Calculated properties

- gamma-Si3N4, (001) in-plane biaxial strain of +0.8%: PET-OMat-S (machine-learned potential) ΔE vs. the undeformed cell 1.898 meV/atom, average in-plane stress (tensile positive) 4.433 GPa
- ordered PbS0.8Te0.2 in I4/m, tetragonal: DFT-PBEsol volume per atom 27.2 Å^3/atom
- TaBiTe2Se2 in P3m1, trigonal: PBE+D3(BJ) volume per atom 26.1 Å^3/atom
- LaCa2 in Fd-3m, cubic: DFT (r2SCAN) mean density of states in a window of roughly ±0.2 eV centred on EF 2.457 states/eV per atom
- AlScLa2O6 in P4/mmm, tetragonal: PET-MAD-S 1.6 (machine-learned potential) (remark: without LO-TO splitting) highest optical phonon frequency at Γ 734 cm^-1
- CuCo7Ta4 in C2/m, monoclinic: MACE-MPA-0 (machine-learned potential) arithmetic mean of the Voigt and Reuss shear moduli 75.79 GPa, Hill Young's modulus EH 205.0 GPa, VRH Poisson's ratio 0.352, longitudinal wave speed cL in a polycrystal 5.061 km s⁻¹, polycrystalline transverse sound velocity 2.418 km s⁻¹, elastic Debye temperature θD 346.0 K
- ordered In1.5Ga0.5S3 in R3, rhombohedral: PBE+D3 (remark: doubtful: it includes the strain energy of another functional's geometry) formation enthalpy -0.64 eV per atom
- LuNaS2 in R-3m, rhombohedral, +3% uniaxial deformation along [1-100]: DFT (r2SCAN) average lateral strain -0.630 %
- RhGd4Mg in F-43m, cubic: PBE+U largest single-site spin moment (m_max) 7.070 μB
- CoHfGe2Si2 in R3m, rhombohedral: optB88-vdW mean density of states in a window of roughly ±0.2 eV centred on EF 0.293 states/eV per atom
- GaIn2As3 in Imm2, orthorhombic, with the lattice vectors of In2GaP3: DFT (LDA) theoretical electronic band gap 0.26 eV
- MgZnZr4O10 in Amm2: DFT-PBE effective mass of electrons 1.79 m_e
- MnInSr2O5F in Pmmm, orthorhombic: DFT (r2SCAN) (remark: not the ground state) largest single-site spin moment (m_max) 2.861 μB
- stage-2 LiC12: PBE+D3(BJ) lattice parameter along the a axis 4.289 Å, cell length c 6.983 Å, density ρ 2.255 g/cm³, nearest-neighbor distance averaged over all atoms 1.499 Å, minimum distance from Li to its nearest neighbors 2.339 Å, d_max from Li to its first coordination shell 2.339 Å; vs experiment: a = 4.29, c = 7.02 Å (in situ neutron powder diffraction)
- marcasite-type RuSb2 in Pnnm, -2% biaxial strain in the (001) plane: DFT-PBEsol (remark: without LO-TO splitting) highest optical phonon frequency at Γ 270 cm^-1
- ordered GeTe0.5Se0.5 in Pmc21, orthorhombic: rVV10 bulk modulus B 25 GPa; vs experiment: GeTe0.5Se0.5 (alloy, R3m): bulk modulus 43 GPa (synchrotron powder XRD in a diamond anvil cell)
- ordered Si0.5Ge0.375Sn0.125 in Pm, monoclinic: DFT-PBEsol minimum distance from Sn to its nearest neighbors 2.527 Å, d_max from Sn to its first coordination shell 2.618 Å
- TiSiN in I41md, tetragonal: MACE-MPA-0 (machine-learned potential) (remark: without LO-TO splitting) highest optical phonon frequency at Γ 512 cm^-1
- CdPbS2 in R-3m, rhombohedral: PET-MAD-S 1.6 (machine-learned potential) volume per atom 23.3 Å^3/atom
- Mn2ScO4 in Imma, orthorhombic: DFT (r2SCAN) magnetization M 0.00 μB per atom
- Hg3S2Se in Cc: DFT (r2SCAN) (remark: doubtful: it includes the strain energy of another functional's geometry) formation enthalpy -0.23 eV per atom
- orthorhombic ZnSiN2 in Pna21, orthorhombic, +2.4% biaxial strain parallel to (010), zero out-of-plane strain: DFT (r2SCAN) nearest-neighbor distance averaged over all atoms 1.834 Å, minimum distance from Si to its nearest neighbors 1.752 Å, d_max from Si to its first coordination shell 1.774 Å
- Cs3Cl2Br in Immm, orthorhombic: SCAN (remark: doubtful: it includes the strain energy of another functional's geometry) formation enthalpy -2.21 eV per atom
- Li2Mn2Ge2O7 in Ama2: DFT (r2SCAN) magnetization M 0.00 μB per atom